Simulation summary

With vdW-DF2, we obtain for Y6C2PS3 (C2/m) (remark: doubtful: it includes the strain energy of another functional's geometry) a formation energy of -1.7 eV per atom. With GGA-PBEsol, we obtain for a niobium substitutional on lanthanum in tetragonal lanthanum vanadate (I4₁/amd, #141) (site fraction 1/6) a theoretical widest gap near the Fermi level of 2.655 eV and a theoretical gap between filled and empty levels of 0.187 eV. In experiments on undoped LaVO4 (monoclinic monazite, P21/c), the band gap is 3.5 eV (powder). Calculations on a neutral aluminum-site vacancy (site 1 of 2) in Al2 As6 B1 Ga3 (C2, #5) (72-site supercell) with WC yield a theoretical widest gap near the Fermi level of 0.676 eV and a theoretical gap between filled and empty levels of 0.000 eV. With PET-OMat-S (machine-learned potential), we obtain for Bi1 Ca2 Sb1 (112̄0) (R3m, #160) (7.3 Å thick) a surface energy of 0.6 J/m². Calculations on the (101) surface of BaCo2N2 (I4/mcm) (7.5 Å film) with GGA-PBEsol yield a work function of 3.5 eV. Calculations on a neutral silver-site vacancy in Ag1 Au1 H6 Rb2 (I4/mmm, #139) (40-site supercell) with r2SCAN+D3(BJ) yield a net spin moment of the cell of 1 μB and a largest spin moment on one atom of 0.138 μB. With MACE-MPA-0 (machine-learned potential), we obtain for a neutral germanium-on-titanium antisite (14-fold site) in Ge2 Ir1 Ti6 (P6̄2m, #189) (27-site supercell, all Δμ = 0 relative to the elemental phases) (remark: doubtful: it relaxed to a cell whose proportions differ from the given one's by over 8%) a formation energy of 0.5 eV. With GGA-PBEsol, we obtain for a neutral calcium-site vacancy in rhombohedral UCaO₄ (24-site supercell) a theoretical widest gap near the Fermi level of 1.953 eV and a theoretical gap between filled and empty levels of 0.020 eV. Calculations on corundum-type indium sulfide with r2SCAN+D3(BJ) yield a theoretical widest gap near the Fermi level of 1.112 eV and a theoretical gap between filled and empty levels of 1.112 eV. In experiments on In2S3 (β, I41/amd), the band gap is 2.0 eV (direct). Calculations on F1 O4 P1 V1 (P1̄, #2) with r²SCAN yield a largest spin moment on one atom of 0.891 μB. Calculations on a vanadium substitutional on tungsten in N4 W1 Zn3 (Pmn2₁, #31) (site fraction 1/4) with GAM yield a theoretical widest gap near the Fermi level of 2.467 eV and a theoretical gap between filled and empty levels of 0.000 eV. Experiment gives undoped N4 W1 Zn3 (Pmn21) a band gap of 4.0 eV (powder, diffuse reflectance). Calculations on the (11-20) surface of CoCu5Sn6 (R-3) (10.6 Å film) with r²SCAN yield a mean distance to the nearest neighbour of 2.530 Å, a distance between the film's outermost nuclei of 9.283 Å and a shortest distance between two atoms of 2.476 Å.